Computed values

## barium selenite (BaSeO$_3$) in P2$_1$/m
DD-r2SCANH results
computed E$_g$ (direct): 6.609 eV

## MgHgSi$_2$P$_4$ in I-4
r²SCAN results
computed E$_g$ (direct): 1.862 eV

## CaOsRuO$_6$ in P312, constrained to the SrOsRuO$_6$ lattice
GW (G0W0@r2SCAN) results
computed E$_g$ (direct): 0.427 eV

## beta-PtO2 in Pnnm
PBEsol results
computed E$_g$ (direct): 0.893 eV

## Ag$_4$LiI$_5$ in R-3m
HSE06 results
computed E$_g$ (direct): 2.363 eV

## tetragonal SiS2 in I-42d, +1.12% shear strain between [110] and [001]
HSE06 results
computed E$_g$ (direct): 4.352 eV

## SnS in Cmc21, -3% biaxial strain in the (001) plane
rev-vdW-DF2 results
computed E$_g$ (direct): 0.943 eV
experimental value: unstrained SnS (orthorhombic, Pnma): smallest direct gap 1.3 eV (approximate)

## Li$_2$TlAlSe$_4$ in I-4, ε$_{biax}$ = -3% in the (001) plane
DD-PBE0 results
computed E$_g$ (direct): 2.431 eV

## BeHg2Zn2Se5 in I-4m2, +1.2% uniaxial strain along [100]
r²SCAN results
computed E$_g$ (direct): 0.816 eV

## Cu$_3$VSe$_3$Te in R3m
TPSSh results
computed E$_g$ (direct): 1.788 eV

## Zn4SSe3 in P3m1, -0.5% biaxial strain in the (0001) plane
evGW@r2SCAN results
computed E$_g$ (direct): 3.094 eV

## MgHfO3 in R3c
MVS results
computed E$_g$ (direct): 6.337 eV

## InAlP2 in P-4m2, +1.5% biaxial strain in the (100) plane
GW (G0W0@HSE06) results
computed E$_g$ (direct): 2.280 eV
experimental value: Al0.5In0.5P (alloy, F-43m): smallest direct gap 2.69 eV (film, 5 K)

## In$_5$PAs$_3$Sb in Imm2
r2SCAN0 results
computed E$_g$ (direct): 1.023 eV

## rock-salt strontium oxide
mBEEF results
computed E$_g$ (direct): 4.146 eV
experimental value: smallest direct gap 5.79 eV (NaCl type, single crystal, 2 K, direct gap at X point)

## ZrTi2Ni3Si3 in P3m1
WC results
computed E$_g$ (direct): 0.973 eV

## Cd$_2$Hg$_2$ZnS$_5$ in R3m, ε$_{biax}$ = -0.75% in the (0001) plane
HSE06 results
computed E$_g$ (direct): 1.161 eV
strain energy per atom: 0.891 meV/atom
average of the two in-plane principal stresses (tension taken as positive): -0.776 GPa

## Ga3AlP2Sb2 in Amm2, on the lattice of Ga3AlP2As2
r2SCAN+D3(BJ)-ATM results
computed E$_g$ (direct): 0.671 eV

## CaZn$_4$Se$_5$ in I-4m2
PBEsol results
computed E$_g$ (direct): 1.339 eV

## K$_4$H$_4$TeS$_3$ in P1
vdW-DF3-opt2 results
computed E$_g$ (direct): 1.311 eV

## ordered Ga$_{0.75}$Al$_{0.25}$N in P-43m
PBEsol results
computed E$_g$ (direct): 2.316 eV
experimental value: Ga0.75Al0.25N (alloy, P63mc): band gap 3.95 eV (film, 106 nm, 300 K, spectroscopic ellipsometry)

## Bi4O7 in P-1, -2% biaxial strain in the (001) plane
GW (G0W0@r2SCAN) results
computed E$_g$ (direct): 2.546 eV
experimental value: unstrained Bi4O7 (P-1): band gap 1.82 eV (powder, UV-vis diffuse reflectance)

## LiIn$_3$As$_2$Te$_2$ in P-4m2
HSE06 results
computed E$_g$ (direct): 1.138 eV

## K$_2$InH$_5$ in P4/mmm
HSE06 results
computed E$_g$ (direct): 2.470 eV

## CsRbIn$_2$I$_6$ in Cm, constrained to the CsRbIn$_2$Br$_6$ lattice
r²SCAN results
computed E$_g$ (direct): 2.270 eV

## Sr$_2$TlIO$_6$ in R3
evGW0@PBEsol results
computed E$_g$ (direct): 4.612 eV

## Si2I in R-3m
HSE06 results
computed E$_g$ (direct): 1.552 eV

## CsKAgSb in P2$_1$/m, -3.6% (001) biaxial strain, out-of-plane dimension fixed
r²SCAN results
computed E$_g$ (direct): 1.282 eV

## Pb4CdSTe4 in R-3m, at 4 GPa
CAM-B3LYP results
computed E$_g$ (direct): 3.161 eV

## Zn$_5$S$_2$SeTe$_2$ in R3m
PBEsol results
computed E$_g$ (direct): 0.329 eV

## KVOBr$_3$Cl in P1
r²SCAN results
computed E$_g$ (direct): 1.082 eV

## Sr3Sc4O9 in R-3
HSE06 results
computed E$_g$ (direct): 5.269 eV